Calculated properties

Task: estimate the DFT-HSE06 result for Li2Ta2SeS3 (space group P3m1).
Answer: calculated direct band gap 1.832 eV and hole effective mass (harmonic mean over directions) 0.543 mₑ

Q: What does HSE06+D3 give for monoclinic CdClI (space group P21/m, monoclinic) (+2.4% uniaxial strain along [001])?
A: The CBM effective mass is 0.32 mₑ.

Task: estimate the WC result for tetragonal CrCo4Ga3 (space group P4/mmm, tetragonal).
Answer: V/N 11.5 Å³ per atom

Task: estimate the DFT-r2SCAN result for AgHgSI (space group Pmma).
Answer: hole effective mass (harmonic mean over directions) 1.276 mₑ

Q: What does TASK give for CuPt-ordered InGaAs2 (space group R3m, rhombohedral)?
A: The absorption edge at α = 10 μm⁻¹ is 2.254 eV, the reflectance (589 nm) is 32.11 %, the refractive index at 589 nm is 3.581, the absorption index k at 589 nm is 0.336, the refractive index at 193 nm is 1.731 and the absorption index k at 193 nm is 2.271.

Q: What does DFT-r2SCAN give for monoclinic Cd6SSeTe4 (space group Cm, monoclinic)?
A: The hole effective mass (harmonic mean over directions) is 0.335 mₑ, the arithmetic mean of the Voigt and Reuss shear moduli is 10.45 GPa, the polycrystalline Young's modulus (Hill) is 27.78 GPa, the Poisson's ratio (Voigt–Reuss–Hill average) is 0.330 and the aggregate compressional wave velocity V_P is 2.752 km s⁻¹.

Q: What does DFT-PBEsol give for tetragonal Pb5SSe3Te (space group I4mm, tetragonal) (remark: doubtful: the gap is so narrow that the bands may be inverted)?
A: The hole effective mass (harmonic mean over directions) is 0.166 mₑ.

Q: What does DFT-HSE06 give for Mg3Pt2In2 (space group R-3m) (on the lattice of Mg3Ni2In2)?
A: The calculated VBM–CBM gap is 0.00 eV.

Q: What does DFT-HSE06 give for tetragonal ZrCdAl2 (space group P4/mmm, tetragonal) (on the lattice of ZrGaAl2)?
A: The DOS near E_F (about ±0.2 eV) is 0.205 states/eV per atom, the average Fermi velocity is 9.681 10⁵ m/s, the arithmetic mean of the Voigt and Reuss shear moduli is 89.73 GPa, the polycrystalline Young's modulus (Hill) is 222.2 GPa, the elastic stiffness constant C11 is 257.3 GPa and the elastic stiffness constant C12 is 111.8 GPa.

Task: estimate the DFT-PBEsol result for tetragonal Mg2GeSiN4 (space group I-4, tetragonal) (remark: doubtful).
Answer: hole effective mass (harmonic mean over directions) 1.379 mₑ

Task: estimate the mBEEF result for ScPd8 (space group I4/mmm).
Answer: calculated VBM–CBM gap 0.00 eV

Task: estimate the HSE06+BSE result for SiClF3 (space group Cmc21) (at 4 GPa).
Answer: binding energy of the first direct exciton 2.098 eV, optical gap (lowest bright exciton) 6.115 eV and refractive index at λ = 589 nm from the Bethe–Salpeter equation 1.553

Q: What does SevenNet-l3i5 (machine-learned potential) give for PdV2Te6 (space group C2/m) (remark: doubtful: it includes the strain energy of another functional's geometry)?
A: The ΔE_f is -0.32 eV per atom.

Task: estimate the PET-OMAD-S (machine-learned potential) result for rhombohedral Pd8Ga6SnGe (space group R3, rhombohedral) (+1% biaxial strain in the (0001) plane, other dimensions held).
Answer: elastic strain energy 2.661 meV/atom and mean biaxial stress (tension positive) 2.761 GPa

Task: estimate the vdW-DF-cx result for Y3ZnGa2 (space group I4/mmm).
Answer: DOS near E_F (about ±0.4 eV) 0.605 states/eV per atom

Q: What does DFT-HSE06 give for Gd4SnPTe2 (space group Imma) (C2/m order with 62% unlike pairs)?
A: The spin polarization P close to the Fermi level is 21.66 % and the largest on-site spin moment is 7.095 μ_B.

Task: estimate the DFT-PBEsol result for hexagonal Mo4CuGeC2 (space group P-6m2, hexagonal).
Answer: lowest zone-centre optic mode frequency (negative when imaginary) 74.16 1/cm

Task: estimate the r2SCAN+rVV10 result for TiZrTaSe6 (space group P3m1) (+3% biaxial strain in the (0001) plane).
Answer: V/N 24.2 Å³ per atom

Task: estimate the Stillinger-Weber (force field) result for Hg8SeTe7 (space group Pmm2).
Answer: K_0 43 GPa

Task: estimate the HSE06+BSE result for orthorhombic CIF3 (space group Cmc21, orthorhombic) (+1.5% biaxial strain in the (010) plane).
Answer: binding energy of the first direct exciton 2.543 eV and optical gap (lowest bright exciton) 3.788 eV

Q: What does MACE-MPA-0 (machine-learned potential) give for LiIr2AgO6 (space group R3)?
A: The K_0 is 160 GPa.

Task: estimate the DFT-r2SCAN result for rhombohedral Mn2Co4AlSi (space group R-3m, rhombohedral).
Answer: V/N 11.1 Å³ per atom

Task: estimate the PET-OMat-S (machine-learned potential) result for monoclinic ScNbCoSi2 (space group C2/m, monoclinic).
Answer: lowest zone-centre optic mode frequency (negative when imaginary) 135.1 1/cm

Task: estimate the DFT-r2SCAN result for La2NiP (space group Pnma).
Answer: V/N 23.6 Å³ per atom

Task: estimate the DFT-PBEsol result for tetragonal PdB (space group I41/amd, tetragonal).
Answer: ΔE_f -0.04 eV per atom

Q: What does DFT-r2SCAN give for cubic SrPtGa (space group P213, cubic)?
A: The theoretical density is 7.762 g cm⁻³, the average nearest-neighbour interatomic distance is 2.676 Å, the unit-cell edge length a is 6.706 Å and the mean bond length between the Ga site and its 3 nearest neighbours is 2.439 Å.

Q: What does rev-vdW-DF2 give for monoclinic In2Al2Ga2Te5Se (space group Cm, monoclinic) (+4.5% uniaxial strain along [010])?
A: The V/N is 32.1 Å³ per atom.

Task: estimate the OFR2 result for orthorhombic K2PdS2 (space group Cmc21, orthorhombic).
Answer: structural energy difference relative to the Immm form 19.64 meV/atom

Task: estimate the PET-OMat-S (machine-learned potential) result for triclinic Sc2IrNi2Pt (space group P1, triclinic).
Answer: V/N 15.4 Å³ per atom

Task: estimate the DFT-r2SCAN result for CaMg2Ir (space group Cmcm).
Answer: V/N 22.0 Å³ per atom

Task: estimate the r2SCAN+SOC result for tetragonal RhPt2Cu4Ni (space group I4/mmm, tetragonal).
Answer: DOS near E_F (about ±0.2 eV) 1.232 states/eV per atom

Q: What does DFT-HSE06 give for Fe2AlB2 MAB phase?
A: The calculated VBM–CBM gap is 0.00 eV.
In experiments on Fe2AlB2 (Cmmm), the band gap is 0 eV (metallic, no gap).